HSEsol predicts that a (100) slab of BaScO<sub>2</sub>I in Cmcm (9.1 Å thick film) has a theoretical lowest direct band-gap energy E<sub>dir</sub> of 1.522 eV. HSE06@PBE gives a two-dimensional (2D) nanosheet of Ge<sub>4</sub>Se<sub>3</sub>Te in Cmc2<sub>1</sub> (2 layers thick) an ionization potential of 4.45 eV. AM05 predicts that O-site N (NO) (site 5 of 6) in magnesium zinc oxide (MgZn<sub>5</sub>O<sub>6</sub>) in Cm (doped with 8.33% nitrogen) (remark: doubtful: the moment doesn't fit the electron count, so bands are partly filled on this k-mesh) has a net spin magnetization integrated over the cell of 0.883 μ_B and a largest local magnetic moment (spin contribution) of 0.355 μ_B. GGA-PBEsol predicts that CsRbCl2 in P-3m1 has a mean atomic volume of 37.6 Å3/atom. DFT-LDA predicts that a (010) slab of gallium aluminum phosphide (Ga<sub>2</sub>Al<sub>3</sub>P<sub>5</sub>) in Cm (5.8 Å thick film) has an E<sub>vac</sub> − E<sub>CBM</sub> of 5.29 eV. GGA-PBE predicts that Cs<sub>2</sub>BrCl in P4/mmm has a mixing enthalpy with respect to Pm-3m CsBr and Pm-3m CsCl of 6.713 meV atom⁻¹. GGA-PBEsol gives the (001) surface of InTe in Fm-3m (15.7 Å film) (remark: doubtful: it includes the strain energy of another functional's geometry) a surface formation energy of 0.34 J m⁻². GGA-PBE predicts that a neutral C interstitial in Mg3Cd in P63/mmc (24-atom cell) (remark: doubtful) has a density of states within about 0.4 eV of the Fermi energy of 0.392 states/eV per atom. GGA-PBEsol gives a (110) slab of zinc-blende indium(III) nitride (14.1 Å thick film) an ionization potential of 5.22 eV. PET-OMat-S (machine-learned potential) gives a neutral B interstitial defect (B<sub>i</sub>) in titanium molybdenum tungsten hydride (Ti<sub>2</sub>MoWH<sub>2</sub>) in Cm (24-atom supercell, elemental reference states) a formation enthalpy of 0.64 eV. r²SCAN gives half-Heusler DyNiSb a net spin moment of 1.66 μB/atom. r²SCAN predicts that C substituting for N (next to 2 Al and 2 Ga) in GaAl4N5 in Imm2 (10% C) (remark: doubtful) has a net spin magnetization integrated over the cell of 0.500 μ_B and a largest local magnetic moment (spin contribution) of 0.092 μ_B. vdW-DF-cx gives BaPSe3 in P21/c (remark: doubtful: it includes the strain energy of another functional's geometry) a ΔH<sub>f</sub> of -1.10 eV per atom. GGA-PBEsol predicts that the (101) surface of PtSi4 in P4/nbm (3.6 Å film) has a theoretical bandgap of 0.00 eV. HSE06@PBE gives a slab cut parallel to the (0001) plane of silicon nitride (Si<sub>3</sub>N<sub>4</sub>) (thickness of about 7 Å, with substitution of the outermost N by Sb) an E<sub>vac</sub> − E<sub>CBM</sub> of 3.44 eV. GGA-PBE predicts that a slab cut parallel to the (10-10) plane of zinc telluride (ZnTe) (thickness of about 11 Å, with substitution of the outermost Te by S) has an ionization potential of 5.39 eV. GGA-PBEsol gives a neutral vacancy on the O sublattice (VO) in rock-salt cadmium(II) oxide (calculated in a cell of 32 atoms) a mean radial displacement of the defect's first coordination shell (positive outward) of -0.017 angstrom and a greatest distance moved by any host atom of 0.017 angstrom. r²SCAN predicts that CrGe<sub>2</sub>S<sub>3</sub> in Immm has a ΔH<sub>f</sub> of -0.36 eV per atom. GGA-PBE predicts that tantalum vanadium niobium oxide (TaV<sub>2</sub>NbO<sub>10</sub>) in Amm2 (remark: doubtful) has a conduction-band effective mass of 1.19 mₑ. r²SCAN+rVV10 predicts that a (100) slab of intermetallic TaWMo in I4mm (4.8 Å thick film) has a surface formation energy of 4.12 J m⁻². DFT-LDA gives a slab cut parallel to the (001) plane of titanium disilicide (TiSi<sub>2</sub>) (thickness of about 8 Å, with substitution of the outermost Ti by Ta) a density of states within about 0.2 eV of the Fermi energy of 0.712 states/eV per atom. GGA-PBE gives the (11-20) surface of TlGaPAs in P3m1 (6.1 Å film) a theoretical bandgap of 0.49 eV. GGA-PBEsol predicts that Al substituting for Ga (site 1 of 2) in Ga2BiSe4 in P4/nnc (1 in 8) has a substitutional energy of -0.67 eV. GGA-PBE predicts that In<sub>6</sub>PSb<sub>5</sub> in P-3m1 has a mean atomic volume of 27.7 Å3/atom. DFT-LDA gives a (110) slab of manganese nickel oxide (MnNiO<sub>2</sub>) in P4/mmm (6.5 Å thick film) (remark: not the ground state; doubtful: it includes the strain energy of another functional's geometry) a surface formation energy of 1.10 J m⁻². PBE+D3(BJ) predicts that a neutral S-on-Se antisite defect (SSe) in NbWS<sub>2</sub>Se<sub>2</sub> in P-6m2 (24-atom supercell, elemental reference states) has a formation enthalpy of -0.62 eV. GGA-PBEsol gives a (010) slab of sodium cadmium antimonide (NaCdSb) in Pnma (11.8 Å thick film) a surface formation energy of 0.43 J m⁻². PBEsol+D3 gives Rb-site Sr (SrRb) in cubic rubidium magnesium fluoride (doped with 12.5% strontium) a theoretical max. energy gap near E<sub>F</sub> of 6.750 eV and a theoretical highest occupied to lowest unoccupied eigenvalue gap of 0.000 eV. r²SCAN predicts that the (010) surface of HfTaNbC3 in Imm2 (9.0 Å film) has an electron work function of 3.38 eV. GGA-PBEsol gives a (100) slab of intermetallic PtCu<sub>5</sub> in C2/m (20.9 Å thick film) an electron work function of 4.66 eV. GGA-PBEsol gives a (101) slab of tetragonal tungsten disilicide in I4/mmm (6.0 Å thick film) a density of states within about 0.2 eV of the Fermi energy of 0.659 states/eV per atom. In experiments on YCrO3 (Pnma), the ordered moment is 2.45 μB (orthorhombic perovskite, for Cr, 12 K, neutron powder diffraction). DFT-LDA predicts that perovskite yttrium chromite (remark: not the ground state) has a largest local magnetic moment (spin contribution) of 2.935 μ_B.